DFT results

rhombohedral CaB<sub>2</sub>SiO<sub>6</sub> [#148] was studied in r2SCAN, where its lattice constant a equals 4.624 Å, its lattice constant c equals 15.32 Å, its density equals 3.263 g/cm³ and its mean distance to the nearest neighbour equals 1.518 Å.

Within PBEsol, orthorhombic SnTiO<sub>4</sub> [#51] (superlattice with 2/2 periodicity) is found to have a mean lattice thermal conductivity at 300 K of 6.926 W/(m K) and a mean lattice thermal conductivity at 300 K with a single isotope of each element of 6.966 W/(m K).

Within PBEsol, Ca4Ag [I4/m] is found to have a density of states within about 0.2 eV of the Fermi level of 1.025 states/eV per atom, a shear modulus (Hill average) of 7.06 GPa, a Young's modulus (Hill average) of 19.19 GPa, an elastic constant C11 of 30.35 GPa, an elastic constant C12 of 20.92 GPa and an elastic constant C13 of 13.53 GPa.

Within HSE06, BaRhAsO6 [P312] is found to have a lowest optical phonon at the zone centre (negative if imaginary) of 88.80 cm⁻¹.

Within rVV10, GaAlS2Se [Cm] (+1% biaxial strain in the (100) plane, other dimensions held) is found to have an energy relative to the unstrained cell of 1.364 meV/atom and a mean in-plane stress, positive in tension of 0.917 GPa.

orthorhombic WTiP [#59] was studied in MACE-MPA-0 (machine-learned potential), where its formation energy equals -0.64 eV per atom.

Within PET-OMAD-S (machine-learned potential), cubic Cd<sub>3</sub>MgO<sub>4</sub> [#215] is found to have a bulk modulus of 107 GPa.

Within PBEsol, tetragonal AlZnSm<sub>2</sub> [#123] is found to have a calculated band gap of 0.00 eV.

Within EV93, CsCaCO3F [P-6m2] is found to have a mean electron effective mass of 0.55 electron masses.

rhombohedral Sn<sub>2</sub>LiNaCl<sub>6</sub> [#146] was studied in PET-MAD-S 1.6 (machine-learned potential), where its elastic constant C44 equals 4.51 GPa, its Poisson's ratio (Hill average) equals 0.273, its longitudinal speed of sound in a polycrystal equals 2.345 km/s, its transverse speed of sound in a polycrystal equals 1.311 km/s and its elastic Debye temperature equals 142.7 K.

orthorhombic Al<sub>4</sub>Ni<sub>2</sub>TaTi [#25] was studied in PET-OMat-S (machine-learned potential), where its shear modulus (Hill average) equals 43.00 GPa, its Young's modulus (Hill average) equals 115.9 GPa, its Poisson's ratio (Hill average) equals 0.348, its longitudinal speed of sound in a polycrystal equals 5.360 km/s, its transverse speed of sound in a polycrystal equals 2.588 km/s and its elastic Debye temperature equals 353.7 K.

NiAs-type niobium monosulfide (under uniaxial strain of +1% in the [1-100] direction) was studied in HISS, where its volume equals 15.2 Å³ per atom. In experiments on unstrained NbS (P63/mmc), the volume is 15.42 Å³/atom (diffraction).

Within PBEsol, Mg3CdCu2 [P4/mmm] is found to have an elastic constant C33 of 73.52 GPa, an elastic constant C44 of 58.64 GPa, a Drude plasma energy (mean over directions) of 8.217 eV, a Drude plasma energy (in the basal plane) of 8.203 eV, a Drude plasma energy (along c) of 8.245 eV and a resistivity times mean free path, ρλ (mean over directions) of 9.111 10⁻¹⁶ Ω m².

tetragonal RhFeSrP<sub>2</sub> [#119] was studied in MACE-MPA-0 (machine-learned potential) (remark: without LO-TO splitting), where its highest zone-center phonon frequency equals 319 cm⁻¹.

Within mBEEF, α-tin [#227] (under biaxial strain of +0.5% in the (110) plane) is found to have a volume of 35.5 Å³ per atom. As measured, unstrained Sn (Fd-3m) has a volume of 34.19 Å³/atom (diffraction).

tetragonal GeSi<sub>11</sub> [#115] was studied in GFN1-xTB (tight binding), where its hole mass (harmonic mean over directions) equals 0.306 m_e, its shear modulus (Hill average) equals 45.53 GPa, its Young's modulus (Hill average) equals 115.5 GPa, its elastic constant C11 equals 150.8 GPa and its elastic constant C12 equals 37.91 GPa.

VSn2S3Se3 [R3] was studied in optB86b-vdW, where its density of states within about 0.2 eV of the Fermi level equals 0.306 states/eV per atom.

Within r²SCAN+D3(BJ)-ATM, K2CdSnS4 [C2] is found to have a formation energy of -1.09 eV per atom.

cubic InBa<sub>2</sub>SbO<sub>6</sub> [#225] was studied in SevenNet-0 (machine-learned potential), where its volume equals 14.8 Å³ per atom.

trigonal Zr<sub>2</sub>Hf<sub>3</sub>S<sub>6</sub>Se<sub>4</sub> [#156] (at a pressure of 0.5 GPa) was studied in MGGAC, where its calculated smallest direct gap equals 1.318 eV.

Within MACE-MPA-0 (machine-learned potential), cubic AlCuIrHf [#216] is found to have a volume of 15.5 Å³ per atom.

tetragonal RhCuMo<sub>2</sub> [#123] was studied in optB88-vdW, where its formation energy equals 0.07 eV per atom.

Within PET-OMAD-S+D3(BJ) (machine-learned potential), rhombohedral ScSI [#166] is found to have a bulk modulus of 36 GPa.

Within PET-OMAD-S (machine-learned potential), Hf4InC2Se [P-6m2] is found to have a lowest optical phonon at the zone centre (negative if imaginary) of 59.60 cm⁻¹.